compound  space group  case  method  remark  result  lab value
AlFe2Cr(110)  P4/mmm, tetragonal  7.8-Å-thick slab  rev-vdW-DF2  -  net magnetization 0.00 Bohr magnetons per atom  -
Sn3MoHfSe10  Cm, monoclinic  atomically thin sheet, 2-layer-thick film  r2SCAN+rVV10  -  cleavage energy 0.32 J m⁻²  -
BeP2  C2/c, monoclinic  Pb_P defect (site 1 of 5), site fraction 1/16  GGA-PBEsol  doubtful  net spin magnetisation per cell 0.091 μB; largest local spin magnetic moment μ_spin 0.010 μB  -
Cu3Pd2Y2(001)  C2/m, monoclinic  11.8-Å-thick slab  LDA  -  density of states within about 0.2 eV of the Fermi energy 0.653 states/eV per atom  -
InPt2Ba2(010)  C2/c, monoclinic  12.4-Å-thick slab  BEEF-vdW  -  work function φ 2.94 eV  -
SnIn2ZnSb4(100)  I-42m, tetragonal  12.8-Å-thick slab  HSE06  -  theoretical lowest direct bandgap 0.839 eV  -
MoCr  Cmmm  (010) surface, 6.4 Å film  TASK  doubtful  density of states within about 0.2 eV of the Fermi energy 0.692 states/eV per atom; spin polarization ratio near the Fermi energy -43.32 %; largest local spin magnetic moment μ_spin 3.252 μB  -
Y2MgBaO5(100)  Immm, orthorhombic  5.6-Å-thick slab  HSE06  -  surface energy γ 1.35 J m⁻²  -
ordered RuGe0.5Si0.5(001)  P21, monoclinic  9.5-Å-thick slab  PET-OMAD-S (machine-learned potential)  -  surface energy γ 2.42 J m⁻²  -
In2PdRh  P4/mmm, tetragonal  neutral Pd_Rh defect, 32-atom cell, μi = μi(pure element)  r²SCAN  -  formation enthalpy -0.02 eV  -
ZnBeS2(010)  Pmn21, orthorhombic  14.5-Å-thick slab  HSE12s  doubtful: it includes the strain energy of another functional's geometry  surface energy γ 0.56 J m⁻²  -
Pd5Cu4  I4/mmm  (110) surface, 11.4 Å film  r²SCAN  -  work function φ 4.94 eV  -
Ga4V2Zr  I4/mmm, tetragonal  -  PBEsol+DMFT  -  max. long-lived d moment (PM state) 0.227 μB; largest instantaneous d-shell moment m_inst 1.905 μB; ratio of the quasiparticle effective mass to the band mass 1.233  -
NbSn3TiS10  P3m1, trigonal  neutral V_S defect (site 7 of 10), supercell of 45 atoms  LDA  -  density of states within about 0.4 eV of the Fermi energy 0.212 states/eV per atom  -
Cu2SiS3(010)  Fdd2, orthorhombic  5.5-Å-thick slab  LDA  doubtful: the result may owe much to the strain of another method's geometry  E_vac − E_CBM 5.07 eV  -
Fe7Ir  I4/mmm  neutral Ir vacancy, 32-atom cell, Ir-rich  r²SCAN  -  formation enthalpy 2.99 eV  -
PdNi3PtZr  R3m, rhombohedral  -  LDA  -  density of states within about 0.4 eV of the Fermi energy 1.024 states/eV per atom  -
PtSrAs(11-20)  P-6m2, hexagonal  6.4-Å-thick slab  GGA-PBEsol  -  work function φ 3.69 eV  -
Pt5S2Se3Te5  P3m1, trigonal  neutral V_Se defect (site 2 of 3), supercell of 60 atoms  r2SCAN+D3(BJ)  -  density of states within about 0.4 eV of the Fermi energy 0.302 states/eV per atom  -
Cu3YSr2O6(101)  P4/mmm, tetragonal  3.6-Å-thick slab  PBEsol+DMFT  doubtful: the result may have an error that comes from the set-up or the analysis  theoretical band gap 0.00 eV  -
InPd2Pu2(100)  P4/mbm, tetragonal  11.1-Å-thick slab  PET-OMat-S (machine-learned potential)  not the ground state  surface energy γ 1.05 J m⁻²  -
Mg3N2  Ia-3  Pd substituting for Mg, 1 in 24  GGA-PBEsol  doubtful  theoretical largest energy gap near the Fermi level 0.695 eV  undoped Mg3N2 (Ia-3): band gap = 2.8 eV
Mo4BSi(110)  P4/mcc, tetragonal  8.1-Å-thick slab  r²SCAN  -  density of states within about 0.2 eV of the Fermi energy 0.777 states/eV per atom  -
SnCsFBr2(010)  P21/m, monoclinic  8.7-Å-thick slab  r2SCAN+D3(BJ)+SOC  doubtful: the cells may differ in a second way, such as a distortion that only some of them made, so their differences needn't come from the stated change  theoretical band gap 3.51 eV  -
InCuPd2(100)  I4/mmm, tetragonal  4.1-Å-thick slab  vdW-DF3-opt1  doubtful: it includes the strain energy of another functional's geometry  surface energy γ 1.58 J m⁻²  -
Ni5Fe(101)  P4/mmm, tetragonal  11.9-Å-thick slab  SOGGA  -  net magnetization 0.99 Bohr magnetons per atom  -
Ni4Cr(001)  I4/m, tetragonal  5.2-Å-thick slab  v2-sregTM  -  work function φ 4.74 eV  -
ThCaI6  C2/m, monoclinic  atomically thin sheet, 3-layer-thick film  r²SCAN  -  E_vac − E_CBM 3.58 eV  -
TiHfSi2O8  Imm2, orthorhombic  -  r²SCAN  -  atomic volume 9.6 Å³ per atom  -
Sc4Y3N7  R-3m, rhombohedral  neutral Sc_Y defect (site 2 of 2), 42-atom cell, μi = μi(pure element)  r2SCAN+D3(BJ)  -  formation enthalpy -0.45 eV  -
Pb2SrCs2Se4(010)  C2/m, monoclinic  8.6-Å-thick slab  HSE06  -  average nearest-neighbor distance 2.920 angstrom; film thickness t from the outermost nuclear positions 7.375 angstrom; closest atom–atom distance 2.593 angstrom  -
SnSe(110)  I4/mmm, tetragonal  9.1-Å-thick slab  mBEEF  doubtful: it includes the strain energy of another functional's geometry  surface energy γ 0.17 J m⁻²  -